First-principles data

Q: What does HSE06 hybrid DFT give for cubic AuIn2 (Fm-3m) (-1.6% uniaxial strain along [111])?
A: The calculated E_gap is 0.00 eV.
Experiment gives unstrained AuIn2 (Fm-3m) a band gap of 0 eV (a metal, no gap).

Task: estimate the HSE06 hybrid DFT result for trigonal C6TiV2Zr3 (P3m1) (on the lattice of Ta3TiV2C6).
Answer: calculated E_gap 0.00 eV

Q: What does PBEsol0 give for rhombohedral AsRbSn (R3m)?
A: The calculated E_gap is 1.36 eV.

Task: estimate the DFT (PBEsol) result for orthorhombic BaHf2O6Pb (Imm2).
Answer: calculated E_gap 3.56 eV

Q: What does HSE06 hybrid DFT give for LaAuSe2 (C2/m)?
A: The calculated E_gap is 1.88 eV.

Task: estimate the HSE06 hybrid DFT result for tetragonal FOY.
Answer: calculated E_gap 6.63 eV
When FOY (R-3m) is measured, the band gap is 7.2 eV (powder).

Q: What does optPBE-vdW give for FePd2Cu (P4/mmm) (-0.75% uniaxial strain along [001])?
A: The calculated E_gap is 0.00 eV.

Q: What does MS2 give for tetragonal TaW7 (P4/mmm)?
A: The calculated E_gap is 0.00 eV.

Task: estimate the DFT-LDA result for 2H-BaNiO3 (P63/mmc).
Answer: calculated E_gap 1.08 eV

Task: estimate the r²SCANh result for triclinic ClISe (P1).
Answer: calculated E_gap 1.72 eV

Task: estimate the HSE06 hybrid DFT result for tetragonal CdP4Si2Zn (I-4).
Answer: calculated E_gap 2.15 eV

Q: What does r²SCAN-L give for La3AlC (Pm-3m) (on the lattice of La3AlO)?
A: The calculated E_gap is 0.00 eV.

Q: What does HISS give for Na2Ga2TeSe3 (C2)?
A: The calculated E_gap is 3.15 eV.

Q: What does HSE06 hybrid DFT give for cubic BaCrO6SrTa (F-43m) (at 6 GPa) (remark: not the ground state)?
A: The calculated E_gap is 3.62 eV.

Q: What does HSE06 hybrid DFT give for Ag3In2GaTe6 (C2)?
A: The calculated E_gap is 0.64 eV.

Task: estimate the DFT-LDA result for tetragonal AlAs2B (P-4m2) (+1.5% biaxial strain in the (001) plane, other dimensions held).
Answer: calculated E_gap 0.47 eV